Simulation summary

zinc-blende GaP (space group F-43m) was studied in MS2, where its atomic volume equals 20.2 Å³ per atom. Experimentally, GaP (F-43m) has a volume of 20.24 Å³/atom (diffraction). Within DFT-PBE, Ba₂I₂O (space group Cmmm) is found to have an atomic volume of 36.5 Å³ per atom. Cd₂MnZnS₄ (cadmium manganese zinc sulfide) (space group Cm) was studied in DFT-PBE, where its atomic volume equals 23.5 Å³ per atom. InGa₂AlO₆ (indium gallium aluminum oxide) (space group R3) (R3-type order, 50% pairs of dissimilar atoms) was studied in MACE-MPA-0 (machine-learned potential), where its atomic volume equals 10.4 Å³ per atom. Within DFT-PBEsol, rock salt zinc(II) oxide is found to have an atomic volume of 9.8 Å³ per atom. Experiment gives ZnO (P63mc) a volume of 11.90 Å³/atom (293 K, diffraction). Within PET-MAD-S 1.6 (machine-learned potential), ordered Sn₀.₃₇₅Ge₀.₀₆₂₅Si₀.₅₆₂₅ (space group R3m) is found to have an atomic volume of 25.5 Å³ per atom. SiGe (space group P-3m1) (-4.5% uniaxial strain along [0001]) was studied in GFN1-xTB (tight binding), where its atomic volume equals 22.6 Å³ per atom. Within DFT-PBEsol, As₂In₃P (space group P3m1) is found to have an atomic volume of 27.2 Å³ per atom.